WMoS₂Se₂ (Cm, monoclinic), +1.6% uniaxial strain along [010] by HSE06@PBE -> computed lowest direct band-gap energy E_dir 1.828 eV; vs lab value: WMoS2Se2 (alloy, P63/mmc): optical gap = 1.74 eV (nanostructure, UV-Vis absorbance)
In₃GaS₄ (P3m1, trigonal) by PBE+D3(BJ) -> cell volume per atom 25.1 Å³ per atom
Ce₂SbO₂ (I4/mmm, tetragonal) by DFT-PBEsol -> cell volume per atom 19.5 Å³ per atom; vs lab value: volume = 22.05 Å³/atom (diffraction)
WMo₂ReS₈ (P3m1, trigonal), +1.2% biaxial strain in the (0001) plane by PBE+D3(BJ) -> density of states N(E) averaged over approximately EF ± 0.4 eV 0.262 states/eV per atom, spin polarization P close to the Fermi level 18.88 %, max. atomic spin moment ms 0.415 μB, strain energy per atom 2.367 meV/atom, mean in-plane stress (negative in compression) 2.351 GPa
TiNb₄Ru₅ (P4/mmm, tetragonal) by PET-OMat-S (machine-learned potential) -> elastic stiffness c44 61.10 GPa, Poisson's ratio (Hill) 0.373, longitudinal sound speed in the polycrystalline material 5.587 km/s, speed of sound (shear waves, polycrystal) 2.513 km/s, θD from the mean sound velocity 336.4 K
willemite-II Si3N4 (I-43d), -1.5% biaxial strain in the (111) plane by SevenNet-0 (machine-learned potential) -> cell volume per atom 9.5 Å³ per atom; vs lab value: unstrained Si3N4 (P63/m): volume = 10.39 Å³/atom (200 K, diffraction)
Pt7NiGe4Si4 (Pm) by DFT-PBE -> shortest Ge–neighbor distance in the first coordination shell 2.492 angstrom, d_max from Ge to its first coordination shell 2.979 angstrom
xenotime-type scandium arsenate by DFT-HSE06 -> computed energy gap 5.64 eV
Mn2ZrTiO6 (R3) by rigid-ion Morse (force field) -> bulk modulus K 139 GPa
Ba₂LuVO₆ (Fm3̄m, cubic) by PBE+U -> heat of formation -3.25 eV/atom
rhombohedral silver bismuth selenide (R3̄m, rhombohedral) by MACE-MPA-0 (machine-learned potential) -> cell volume per atom 25.3 Å³ per atom; vs lab value: volume = 24.77 Å³/atom (diffraction)
PbZrO₂I₂ (P4mm, tetragonal) by PBE+D3(BJ) -> cell volume per atom 23.2 Å³ per atom
GaAlP₂ (R3m, rhombohedral) by PET-OMAD-S (machine-learned potential) -> heat of formation -0.48 eV/atom
Sr2CuO3 (Immm), +0.5% biaxial strain in the (001) plane by DFT-PBEsol -> cell volume per atom 14.4 Å³ per atom; vs lab value: unstrained Sr2CuO3 (Immm): volume = 14.54 Å³/atom (diffraction)
Rb₄PF (P6̄m2, hexagonal) by PET-MAD-S 1.6 (machine-learned potential) -> heat of formation -0.96 eV/atom
potassium niobate (P4mm, tetragonal), +0.8% uniaxial strain along [100] by DFT-PBE -> strain energy per atom 0.716 meV/atom, axial stress under uniaxial loading (tensile positive) 2.160 GPa